Computed values

Crystal  Symmetry  Method  Remark  Result  lab value
Sr<sub>5</sub>In<sub>2</sub>Ge  I4/mcm, tetragonal  r²SCAN  -  abs(C<sub>Q</sub>) for Ge 6.74 MHz; max. NQR freq. (Ge) 1.12 MHz  -
C<sub>16</sub>H<sub>22</sub>N<sub>8</sub>NiO<sub>10</sub>  P-1, triclinic  r2SCAN+rVV10  -  E<sub>hull</sub> 211 meV per atom; cohesion energy 4.75 eV per atom; ρ 1.76 g/cc  -
K2NaLiSe2  Ibam  r2SCAN+rVV10  -  hole effective mass along the a axis 1.2 m₀; m<sub>h</sub>* (∥ c) 1.3 m₀  -
Rb<sub>2</sub>PuCl<sub>6</sub>  Cmc2<sub>1</sub>, orthorhombic  r2SCAN+U  -  volume per atom 31.2 Å³/atom  Rb2PuCl6 (P63mc): volume 31.11 Å³/atom (diffraction)
MgHf<sub>2</sub>Zn<sub>6</sub>  P6/mmm, hexagonal  r²SCAN  metallic, and in good metals electrons carry most of the heat  bulk modulus divided by modulus of rigidity 1.55; longitudinal wave speed c<sub>L</sub> 4.68 km s⁻¹; shear wave velocity 2.76 km s⁻¹; average sound speed v<sub>avg</sub> 3.05 km s⁻¹; θ<sub>D</sub> 357 K; amorphous limit of the lattice thermal conductivity 0.87 W/(m K)  -
Hf4CN3  Pm-3m  r²SCAN  -  EFG tensor eigenvalue V<sub>zz</sub> for C 0.00 ×10²¹ V/m²; EFG tensor eigenvalue V<sub>zz</sub> for N 0.30 ×10²¹ V/m²; quadrupole asymmetry parameter for nitrogen 0.00; abs(C<sub>Q</sub>) for N 0.149 MHz; max. NQR freq. (N) 0.112 MHz  -
LaNi2P2  P4/nmm  r²SCAN  -  intraband plasma frequency 3.58 eV; square root of the mean-square Fermi velocity 4.39 ×10⁵ m/s; figure of merit ρ<sub>0λ</sub> 18.1 ×10⁻¹⁶ Ω m²; minimum unscreened plasma frequency 2.52 eV; maximum plasma frequency 4.00 eV; electrical resistivity times electron mean free path (ρ·λ) for transport along the best axis 14.2 ×10⁻¹⁶ Ω m²  -
Ho3Pt4  R-3  r²SCAN  -  density of states at the Fermi level 0.33 per eV per atom  -
RbCaPuCl6  P-31c  r2SCAN+U  -  volume per atom 34.8 Å³/atom  -
Ba<sub>2</sub>Au<sub>3</sub>Bi  Fmmm, orthorhombic  r²SCAN  -  density of states at the Fermi level 0.31 per eV per atom  -
CaCuIn<sub>3</sub>  I4mm, tetragonal  r²SCAN  -  Ca-3d N(E<sub>F</sub>) per eV per Ca atom 0.33; Cu-3d N(E<sub>F</sub>) per eV per Cu atom 0.084; In-5s N(E<sub>F</sub>) per eV per In atom 0.053; In-5p N(E<sub>F</sub>) per eV per In atom 0.41  -
Mg<sub>2</sub>TiAl<sub>5</sub>  I4/mmm, tetragonal  r²SCAN  -  Ti 3d PDOS per atom integrated over occupied states 3.1; occupied Ti 3d band centre relative to E<sub>F</sub> -1.83 eV; Al 3p PDOS per atom integrated over occupied states 2.5; occupied Al 3p band centre relative to E<sub>F</sub> -3.65 eV  -
Y3Zn9Sn2  Immm  r²SCAN  -  Y 4d PDOS per atom integrated over occupied states 2.7; occupied Y 4d band centre relative to E<sub>F</sub> -2.07 eV; Zn 3d PDOS per atom integrated over occupied states 10; occupied Zn 3d band centre relative to E<sub>F</sub> -7.55 eV; Sn 5s PDOS per atom integrated over occupied states 1.6; occupied Sn 5s band centre relative to E<sub>F</sub> -7.86 eV  -
Ra2InTaO6  Fm-3m  r2SCAN + spin-orbit coupling  -  energy separation of the spin-split valence bands 0.00 meV; VB spin-splitting coefficient α 0.00 eV Å; spin splitting Δ<sub>CB</sub> 0.00 meV; coefficient α of the linear-in-k spin splitting in the conduction band 0.00 eV Å  -
C10H8O6Zn  C2/c  r2SCAN + spin-orbit coupling  -  energy separation of the spin-split valence bands 0.00 meV; VB spin-splitting coefficient α 0.00 eV Å; spin splitting Δ<sub>CB</sub> 0.00 meV; coefficient α of the linear-in-k spin splitting in the conduction band 0.00 eV Å  -
Y<sub>2</sub>AsSe  P4/mmm, tetragonal  r²SCAN  -  B<sub>0</sub> 84 GPa  -